Simulation summary

PET-OMAD-S (machine-learned potential) gives Y2PtCu (Amm2) a volume of 21 Å3/atom.
optPBE-vdW predicts that LaAuN (P4/nmm) has a volume of 19 Å3/atom.
r2SCAN predicts that Cd5Se3Te2 (Imm2) (-1.6% biaxial strain in the (010) plane) has a volume of 31 Å3/atom.
HSE06 predicts that AuSnSb (P3m1) (at 3 GPa) has a volume of 24 Å3/atom.
r2SCAN gives PbGe2Te3 (Cm) a volume of 31 Å3/atom.
SevenNet-l3i5 (machine-learned potential) gives CoPtF6 (R-3) (-1.6% biaxial strain in the (10-10) plane) a volume of 13 Å3/atom. As measured, unstrained CoPtF6 (R-3) has a volume of 12.46 Å³/atom (diffraction).
BEEF-vdW gives Ti4WMo3C4 (R3m) a volume of 13 Å3/atom.
HISS+SOC gives TlSe-type InGaTe2 (I4/mcm) (at 4 GPa) a volume of 27 Å3/atom.
r2SCAN gives Sc2InAl2N5 (R-3m) (-2.4% biaxial strain in the (0001) plane) a volume of 10 Å3/atom.
rVV10 gives Bi4Se4I3Cl (Cm) a volume of 34 Å3/atom.
MACE-MPA-0 (machine-learned potential) predicts that Co3CuAl2 (P4mm) (-3% biaxial strain in the (001) plane) has a volume of 12 Å3/atom.
rVV10 predicts that TaMnCrS6 (Cm) has a volume of 19 Å3/atom.
HSEsol predicts that CrPdNi4 (F-43m) (remark: not the ground state) has a volume of 12 Å3/atom.
HSE06 gives HfNbIn (I4mm) a volume of 20 Å3/atom.
Stillinger-Weber (force field) predicts that Cd3Hg2Se2Te3 (R3m) has a volume of 31 Å3/atom.
HSE06 gives InGa3As4 (Pmm2) (+0.5% biaxial strain in the (010) plane) a volume of 24 Å3/atom.
r2SCAN predicts that Y6WO12 (R-3) (-3% biaxial strain in the (11-20) plane) has a volume of 13 Å3/atom. In experiments on unstrained Y6WO12 (R-3), the volume is 13.48 Å³/atom (diffraction).
GFN1-xTB (tight binding) gives Ge3Si (P-4m2) (at 6 GPa) a volume of 22 Å3/atom.
r2SCAN-L gives In3Al2P3As2 (R3m) a volume of 25 Å3/atom.
r2SCAN predicts that In2Ga4NP4As (P1) (-1% biaxial strain in the (100) plane) has a volume of 20 Å3/atom.
PBEsol predicts that In2Ga4PAs5 (Pmm2) (-3.6% uniaxial strain along [001]) has a volume of 24 Å3/atom.
r2SCAN+D3(BJ) predicts that Ga8TeSe7 (P3m1) (-1.5% uniaxial strain along [11-20]) has a volume of 25 Å3/atom.
BEEF-vdW predicts that CaGe3S4 (Pm) (+1.2% biaxial strain in the (010) plane) has a volume of 23 Å3/atom.
r2SCAN predicts that CuPt-ordered InAlP2 (R3m) (at 1.5 GPa) has a volume of 23 Å3/atom.